DFT results

When Li8SiO6 (P63cm) is calculated with PBE0@PBE, the calculated band gap is 7.11 eV.
We ran DFT-PBE on ordered In0.5Al0.5N (Cm) ((001) in-plane biaxial strain of +1.6%, no out-of-plane cell relaxation) and found that its calculated band gap is 1.19 eV. As measured, In0.5Al0.5N (alloy, wurtzite, P63mc) has an optical gap of 2.56 eV (film, sputtered on sapphire, degenerate n-type 10^20-10^21 cm-3, Burstein-Moss shifted).
When KLaZr2O6 (P4/mmm) is calculated with DFT (LDA), the calculated band gap is 2.98 eV.
We ran HSE06@PBE on Al3PAsSb (P3m1) (at 8 GPa) and found that its calculated band gap is 0.78 eV.
We ran PW91 on YCd2 (P6/mmm) (biaxially strained by +3% in the (11-20) plane) and found that its calculated band gap is 0.00 eV.
We ran HSE06@PBE on CaMgGe (F-43m) (biaxially strained by -2% in the (111) plane) and found that its calculated band gap is 1.08 eV.
We ran HSE06@PBE on rock-salt SrS (Fm-3m) and found that its calculated band gap is 3.57 eV. In the lab, it shows a band gap of 4.1 eV (298 K).
We ran DFT-HSE06 on an isolated sheet of WMoS2Se2 (uniaxially strained by +1.6% along a shortest lattice vector) and found that its calculated band gap is 1.95 eV.
When vacancy-ordered double perovskite Cs2SnCl6 (Fm-3m) (at 2 GPa) is calculated with DFT (LDA), the calculated band gap is 2.23 eV. In the lab, Cs2SnCl6 (vacancy-ordered double perovskite, Fm-3m) at ambient pressure shows a band gap of 3.9 eV.
We ran PW91 on LaLuO3 (P3m1) (-0.75% biaxial strain in the (0001) plane) and found that its calculated band gap is 4.14 eV. As measured, unstrained LaLuO3 (perovskite, Pnma) has an optical gap of 5.6 eV.
We ran r2SCAN+D3(BJ) on Nb3MoS7Se (P3m1) and found that its calculated band gap is 0.00 eV.
When InAs (indium arsenide) is calculated with SCAN, the calculated band gap is 0.00 eV. Experimentally, it has a band gap of 0.36 eV (sphalerite, at Γ).
When SrCa2Zr2Nb2O12 (R-3m) is calculated with DFT-PBE, the calculated band gap is 2.13 eV.
When TiSiC2 (P3m1) (biaxially strained by +2% in the (0001) plane) is calculated with HSE06+D3(BJ), the calculated band gap is 2.02 eV.
We ran DFT-PBE on PtNi3 (R-3m) (ferromagnetic) and found that its calculated band gap is 0.00 eV.
We ran DFT-PBEsol on Sr2FeTaO6 (P4/mmm) (uniaxially strained by +1% along [100]) and found that its calculated band gap is 0.00 eV. Experiment gives Sr2FeTaO6 (alloy, Pnma) a band gap of 2.08 eV (nanostructure, diffuse reflectance).
We ran DFT-PBEsol on monoclinic NiTi (biaxially strained by -4.5% in the (010) plane) and found that its calculated band gap is 0.00 eV. When unstrained NiTi (martensite, P21/m) is measured, the band gap is 0 eV (metallic, no gap).
When ordered Ga0.5Al0.5Sb (R3m) (uniaxially strained by -0.75% along [0001]) is calculated with DFT-PBEsol, the calculated band gap is 0.22 eV.
We ran DFT-PBE on ZnCdGaIn3O8 (R3m) and found that its calculated band gap is 1.32 eV.
When WTi3Se2Te6 (P3m1) (on the lattice of WMo3Se2Te6) is calculated with HSEsol, the calculated band gap is 0.00 eV.
When Li2BiNbO6 (R3) is calculated with DFT-PBEsol, the calculated band gap is 1.51 eV.
We ran r2SCAN+D3(BJ) on an isolated sheet of SnS2 (tin disulfide) and found that its calculated band gap is 1.97 eV.
We ran AM05 on FePtNi2 (P-3m1) and found that its calculated band gap is 0.00 eV.
When In4As3N (P-43m) is calculated with DFT-r2SCAN, the calculated band gap is 0.00 eV.
When LaYTa2O8 (P2) (+1% uniaxial strain along [010]) is calculated with DFT-PBE, the calculated band gap is 3.99 eV.
When ordered Sn0.75Si0.25 (P3m1) (biaxially strained by -1% in the (0001) plane) is calculated with DFT-PBE, the calculated band gap is 0.00 eV.
We ran DFT-PBEsol on LaScTa2O8 (Cm) (uniaxial strain ∥ [001]: +1.5%, transverse dimensions constant) and found that its calculated band gap is 3.37 eV.
We ran DFT-PBE on ordered Ge0.5Si0.5O2 (C2) (biaxially strained by +3% in the (001) plane) and found that its calculated band gap is 4.19 eV.
We ran HSE06@PBE on ordered Hf0.75Zr0.25O2 (Amm2) (uniaxially strained by +3% along [001]) and found that its calculated band gap is 6.45 eV.
We ran DFT-PBE on InGaO3 (R32) (in the InAlO3 lattice) and found that its calculated band gap is 1.89 eV. As measured, unstrained InGaO3 (β-Ga2O3 type, C2/m) has a band gap of 3.3 eV (approximate).
We ran DFT-r2SCAN on SnGeSi2O8 (C2) ((010) in-plane biaxial strain of +2%, no out-of-plane cell relaxation) and found that its calculated band gap is 4.12 eV.
When MgO (magnesium oxide) is calculated with DFT-HSE06, the calculated band gap is 6.48 eV. As measured, MgO (Fm-3m) has a band gap of 7.5 eV (rocksalt, approximate value).